CAM-B3LYP predicts that GeSiO4 (Cmmm) has a calculated Eg^dir of 8.564 eV. GW (G0W0 from r2SCAN) predicts that MgSnF6 (R-3) has a calculated Eg^dir of 10.09 eV. r2SCAN meta-GGA gives Al7P2AsSb4 (R3m) (on the lattice of Ga7P2AsSb4) a calculated Eg^dir of 0.829 eV. DD-r2SCANH predicts that Rb2TeO3 (P321) (on the lattice of Cs2TeO3) has a calculated Eg^dir of 6.868 eV. r2SCANh predicts that Cu3Sc3SiSe8 (P-4) (-2.4% biaxial strain in the (001) plane) has a calculated Eg^dir of 2.375 eV. HSE06 hybrid DFT predicts that Na2RbPS4 (I-42m) has a calculated Eg^dir of 3.832 eV. HSE06 hybrid DFT predicts that CdHg3Te4 (Amm2) has a calculated Eg^dir of 0.250 eV. LDA (VWN) predicts that LuAuO2 (P63/mmc) (on the lattice of ScAuO2) has a calculated Eg^dir of 2.053 eV. GW (G0W0 from r2SCAN) predicts that Mg2Cd2HgTe5 (R3m) (-1.2% biaxial strain in the (0001) plane) has a calculated Eg^dir of 1.461 eV. HSE06 hybrid DFT predicts that chalcopyrite CuInTe2 has a calculated Eg^dir of 0.976 eV. Experiment gives it a band gap of 0.95 eV (chalcopyrite, 298 K). HISS+SOC gives In3GaP4 (P3m1) a calculated Eg^dir of 1.667 eV. Measurements on In0.75Ga0.25P (P63mc) find a band gap of 1.6 eV (nanostructure, 10 K, photoluminescence assigned to band-to-band emission). r2SCAN+D4+SOC predicts that Rb2Li2TeSe (Imma) (+2% uniaxial strain along [001]) has a calculated Eg^dir of 2.640 eV. GW (G0W0 from HSE06) gives MgMoO4 (I41/a) a calculated Eg^dir of 4.494 eV. In experiments on MgMoO4 (C2/m), the band gap is 4.97 eV (single crystal, optical absorption edge). GLLB-SC gives InAl2P3 (I-4m2) (+2% uniaxial strain along [001]) a calculated Eg^dir of 2.949 eV. HISS predicts that Ra2ZnWO6 (Fm-3m) has a calculated Eg^dir of 5.413 eV, a harmonic mean of the directional hole effective masses of 0.991 mₑ, a shear modulus (VRH average) of 49.64 GPa, an isotropic Young's modulus in the Voigt–Reuss–Hill (VRH) scheme of 133.4 GPa, a stiffness matrix element C11 of 165.0 GPa and a stiffness matrix element C12 of 131.2 GPa. DFT (PBEsol) predicts that SnGeSi6 (R3m) has a calculated Eg^dir of 0.179 eV. HLE17 gives SrYAgSe3 (Cmcm) a calculated Eg^dir of 2.189 eV. HLE16 gives cubic BaF2 (started as C2/m) a calculated Eg^dir of 9.191 eV. Measurements on BaF2 (Fm-3m) find a smallest direct gap of 11.0 eV (fluorite, single crystal, Γ15-Γ1 interband transition, above exciton peak, reflection spectra). PBE0-1/3 predicts that MgPb3SnS5 (R3m) has a calculated Eg^dir of 1.647 eV. HISS predicts that Cd4S3Se (I4/mmm) has a calculated Eg^dir of 2.229 eV. B3PW91 gives CsLuSe2 (P63/mmc) (on the lattice of CsLuS2) a calculated Eg^dir of 3.728 eV. HSE06 hybrid DFT predicts that SnCaF4 (P4/mmm) has a calculated Eg^dir of 5.066 eV. HSE06 hybrid DFT predicts that Rb2ZrCl4Br2 (I4/m) has a calculated Eg^dir of 4.569 eV. When Rb2ZrCl4Br2 (alloy, Fm-3m) is measured, the optical gap is 3.78 eV (optical band gap). HISS+SOC predicts that Ga5Al3TeSe7 (P3m1) (-1.5% biaxial strain in the (0001) plane) has a calculated Eg^dir of 1.377 eV. M06 gives LaNbS4 (C2/c) a calculated Eg^dir of 1.857 eV. HSE06 hybrid DFT predicts that Tl3SbS3 (R3m) has a calculated Eg^dir of 2.107 eV. M08-SO gives Na3InP2O8 (C2/m) a calculated Eg^dir of 8.739 eV. HISS predicts that SnB2TiO6 (R-3) (+0.8% biaxial strain in the (11-20) plane) has a calculated Eg^dir of 3.770 eV. HSE06 hybrid DFT predicts that GeO2 (P21/c) has a calculated Eg^dir of 5.547 eV. As measured, GeO2 (rutile, P42/mnm) has a band gap of 4.68 eV. TPSS gives Cs2KYCl6 (Fm-3m) (on the lattice of Cs2KScCl6) a calculated Eg^dir of 5.467 eV. CAM-B3LYP+SOC predicts that LaBiAl2O6 (R3) has a calculated Eg^dir of 7.059 eV. evGW0@r2SCAN predicts that HfSn2GeO8 (Cmm2) has a calculated Eg^dir of 4.108 eV.